compound; symmetry; system; experiment; theory; remark; result
Li₂B₃C₃; No. 193; -; -; DFT-PBE; -; "density ρ 1.99 g/cm³; energy relative to competing phases 122 meV/atom; cohesive energy Ec 5.88 eV atom⁻¹; DOS at the Fermi level 0.22 per eV per atom"
TlScTe₂; No. 166; -; -; DFT-HSE06; -; cell volume per atom 31.8 A^3/atom
AgFeCrO5; C2/c; -; -; r2SCAN+rVV10; -; heat of formation -1.47 eV atom⁻¹
NaVSe₂; No. 166; element: Na; -; r2SCAN+rVV10; -; hull distance of the fully Na-depleted structure 15 meV/atom
FeRhIr; No. 38; -; -; DFT-r2SCAN; -; "maximum local magnetic moment 3.17 μ_B; net magnetization 0.00 T; magnitude of the spin polarization at the Fermi level 0.0 %; energy gain of the FM state over the most stable alternative spin configuration -94 meV per magnetic atom"
LuCr₂O₇; No. 1; -; -; r2SCAN+U; the magnetic order is undecided; "maximum local magnetic moment 0.54 μ_B; net magnetization 0.06 T; magnitude of the spin polarization at the Fermi level 100 %; energy gain of the FM state over the most stable alternative spin configuration 1 meV per magnetic atom"
LiCuAl₂Se₄; No. 7; -; -; DFT-HSE06; -; calculated smallest direct gap 3.10 eV
SrBiO₂Br; No. 107; -; -; optB86b-vdW; -; "density ρ 6.50 g/cm³; energy relative to competing phases 41 meV/atom"
Mn₂(CO₃)(SeO₃); No. 146; -; -; r2SCAN+U; -; density ρ 4.27 g/cm³
Li2ZnGeS4; Pc; -; -; DFT-r2SCAN; -; heat of formation -1.04 eV atom⁻¹
LaLuF₆; No. 11; -; -; DFT-r2SCAN; -; "density ρ 6.89 g/cm³; cohesive energy Ec 6.12 eV atom⁻¹"
BiMg2O2(PO4); Cmcm; -; BiMg2O2(PO4) (Pnma): volume 12.25 Å³/atom (diffraction); r2SCAN+rVV10; -; cell volume per atom 12.2 A^3/atom
BaSrTh₂O₆; No. 11; -; -; DFT-r2SCAN; -; cell volume per atom 17.6 A^3/atom
Cs₂HgI₄; No. 11; -; -; DFT-PBE; -; calculated VBM–CBM gap 1.99 eV
CuCoI3; P63; -; -; r2SCAN+U+rVV10; -; cell volume per atom 30.5 A^3/atom
Li8TlPb; R-3m; no spin; -; DFT-r2SCAN; -; "shear modulus of elasticity 14 GPa; E 34 GPa"
TaF₃; No. 2; -; -; r2SCAN+rVV10; -; "density ρ 6.65 g/cm³; energy relative to competing phases 314 meV/atom; cohesive energy Ec 5.59 eV atom⁻¹"
ordered Zr₀.₂Ti₀.₈N; No. 166; -; -; DFT-r2SCAN; -; "density ρ 5.86 g/cm³; energy relative to competing phases 36 meV/atom; cohesive energy Ec 6.74 eV atom⁻¹; DOS at the Fermi level 0.41 per eV per atom"
BaZn(SeO₃)₂; No. 19; -; -; r2SCANh; -; net magnetization 0.00 Bohr magnetons per atom
Ba₂AgFeO₅; No. 123; -; -; DFT-r2SCAN; -; cell volume per atom 14.3 A^3/atom
Fe₅Ti₃O₁₂; No. 1; -; -; r2SCAN+U; -; heat of formation -2.34 eV atom⁻¹
TlCaZrF₇; No. 63; -; -; G0W0 with the Bethe-Salpeter equation (from r2SCAN); -; "calculated optical bandgap at the G0W0/BSE level 7.38 eV; lowest G₀W₀-BSE excitation energy at Q = 0 7.46 eV; calculated exciton binding energy included in the optical gap 1.47 eV"
Ru₂HfSi; No. 139; spin-unpolarized; -; DFT-PBE; -; "shear modulus of elasticity 106 GPa; E 275 GPa"
Mg2AlCr3O8; R-3m; -; -; DFT-HSE06; -; heat of formation -2.69 eV atom⁻¹
Ba₂La₂Cu₂ZnSiO₁₀; No. 42; -; -; DFT-HSE06; -; calculated smallest direct gap 3.41 eV
Li3AlS3; C2; -; -; r2SCAN+rVV10; -; "energy relative to competing phases 46 meV/atom; cohesive energy Ec 3.99 eV atom⁻¹"
Na₈Fe₃S₈; No. 5; species: O2; -; DFT-r2SCAN; -; "energy release (−ΔE) on reactive uptake of O₂ 5.16 eV per molecule; gravimetric O₂ uptake in the first step 2.5 %"
Hg₂Nb₃TeS₆; No. 189; -; -; DFT-r2SCAN; -; heat of formation -0.91 eV atom⁻¹
TlTaS₃; No. 148; -; -; r2SCAN+rVV10; -; heat of formation -0.90 eV atom⁻¹
Gd(NO₃)(OH)₂; No. 4; -; -; r2SCAN+rVV10; -; net magnetization 0.00 Bohr magnetons per atom
δ-AlO(OH); No. 31; -; -; r2SCAN+D4; -; net magnetization 0.00 Bohr magnetons per atom
Ca₂ThI₆; No. 156; -; -; r2SCAN+rVV10; -; "density ρ 5.17 g/cm³; energy relative to competing phases 48 meV/atom; cohesive energy Ec 3.76 eV atom⁻¹; DOS at the Fermi level 0.15 per eV per atom"